Computed values

CdSe [Fm-3m] by DFT (PBE) => average volume per atom 23.7 Å³/atom; vs lab value: CdSe (P63mc): volume 28.05 Å³/atom (diffraction)
tetragonal perovskite barium titanate by PW91 => average volume per atom 13.2 Å³/atom; vs lab value: volume 12.86 Å³/atom (diffraction)
α-bismuth niobate by DFT (r2SCAN) => average volume per atom 14.0 Å³/atom; vs lab value: volume 13.83 Å³/atom (diffraction)
ordered Sn0.6Si0.4 [R3m] by DFT (PBEsol) => average volume per atom 28.4 Å³/atom
KLaTiO4 (potassium lanthanum titanium oxide) [P4/nmm], -1.6% equibiaxial strain in (001) by SevenNet-0 (machine-learned potential) => average volume per atom 14.4 Å³/atom; vs lab value: unstrained KLaTiO4 (P4/nmm): volume 14.20 Å³/atom (298 K, diffraction)
ordered ReS1.5Se0.5 [P-3m1] by r²SCAN+D3(BJ) => average volume per atom 18.4 Å³/atom
Bi2 Si1 Zn1 [R3m] by MACE-MPA-0 (machine-learned potential) => average volume per atom 31.2 Å³/atom
Sr2ScSbO6 [I4/m] by DFT (PBE) => average volume per atom 13.4 Å³/atom
YNi4C (yttrium nickel carbide) [P6/mmm] by DFT (PBE) => average volume per atom 12.2 Å³/atom
EuMn2Fe2Ge2 [Pmn21] by PBE+U => average volume per atom 15.8 Å³/atom
Hg3 S2 Se1 [P3m1] by PET-OMAD-S (machine-learned potential) => average volume per atom 26.5 Å³/atom
RbNiI3 (rubidium nickel iodide) [P6_3/mmc] by DFT (r2SCAN) => average volume per atom 37.3 Å³/atom
Al3 As1 P1 Sb1 [P3m1] by LAK => average volume per atom 24.8 Å³/atom
Au-Zn compound AuZn3 [R-3m] by DFT (PBEsol) => average volume per atom 14.9 Å³/atom; vs lab value: AuZn3 (Pm-3n): volume 15.43 Å³/atom (diffraction)
InCu7O4 (indium copper oxide) [P2/m], +1.5% equibiaxial strain in (100) by DFT (PBE) => average volume per atom 14.8 Å³/atom
cubic PbTiO3 [Pm-3m], started as Pm-3m by DFT (PBE) => average volume per atom 12.5 Å³/atom; vs lab value: PbTiO3 (P4mm): volume 12.67 Å³/atom (158 K, diffraction)